DFT results

Calculations on cubic TaCdSbO₆ (space group No. 216) with LDA+U (remark: doubtful: the gap is so narrow that the bands may be crossed or inverted) yield a calculated direct gap Eg,dir of 0.051 eV.
With r²SCAN+rVV10, we obtain for MgF2 (space group R-3m) a calculated direct gap Eg,dir of 7.485 eV. In experiments on MgF2 (P42/mnm), the band gap is 12.4 eV (reflectance).